Simulation summary

KCrPO4 (Pmn21)
functional: r²SCAN+U
remark: the magnetic order is undecided
net magnetic moment μ: 0.6 μB/atom

TiPd (Cmcm), (010) surface plane
functional: r2SCAN
surface energy γ: 1.7 J m-2

HfTi2O (Cmmm)
functional: r2SCAN
net magnetic moment μ: 0.0 μB/atom

titanium(IV) selenide (TiSe2) (P-3m1)
functional: PBE
cell volume per atom: 24 Å3/atom
lab value: volume 21.60 Å³/atom (diffraction)